Computed values

Crystal; Symmetry; lab value; Functional; Remark; Bulk modulus [GPa]
Cd2SSn2Te3; Pmmm; -; PET-MAD-S 1.6 (machine-learned potential); -; 49
AlAs2Ga2P; Pm; -; MACE-MPA-0 (machine-learned potential); -; 77
AsIn3P2; P3m1; -; LDA; -; 67
LaMnMg2; P4/mmm; -; MACE-MPA-0 (machine-learned potential); -; 32
rock-salt GeS; Fm-3m; GeS (alpha-SnS type, Pnma): bulk modulus = 40.7 GPa; PBEsol; -; 73
NbO4Zr; P2_1; -; SevenNet-0 (machine-learned potential); -; 144
FeNi2O3; P-3m1; -; SevenNet-l3i5 (machine-learned potential); not the ground state; 201
rutile tin dioxide; P4_2/mnm; bulk modulus = 200 GPa (cassiterite, isothermal); PBE; -; 171
Co6Ga2Mn3Si; I4/mmm; -; MACE-MPA-0 (machine-learned potential); -; 180
Bi2FeNiO6; R3; -; SevenNet-l3i5 (machine-learned potential); -; 65
SnGeS2; P4/mmm; -; LDA; -; 69
rock-salt ZrN; Fm-3m; bulk modulus = 216 GPa (single crystal, from measured single-crystal elastic constants); PBE; -; 240
BiSbSe3; R3m; -; PBEsol+D3; -; 52
CoNi2PtSi4; Pm; -; GFN1-xTB (tight binding); doubtful: it relaxed to a cell whose proportions differ from the given one's by over 8%; 124
InAuSb2; P3m1; -; PET-OMat-S (machine-learned potential); -; 43
gold; -; bulk modulus = 173.2 GPa (300 K); rVV10; -; 136